{"formula": "Nb₃CuAu₂Zn₆", "sg": "Cmmm, no. 65", "xc": "r2SCAN+SOC", "volume [Å^3/atom]": 15.2}
{"formula": "Nb₂VW", "sg": "Fm3̄m, no. 225", "xc": "r2SCAN", "volume [Å^3/atom]": 16.3}
{"formula": "chalcopyrite CuAlS₂", "xc": "MACE-MPA-0+D3(BJ) (machine-learned potential)", "volume [Å^3/atom]": 18.1, "observed": "volume = 18.38 Å³/atom (diffraction)"}
{"formula": "ordered Zr₀.₅Ti₁.₅N₂O", "sg": "Cm, no. 8", "xc": "r2SCANh", "volume [Å^3/atom]": 11.5}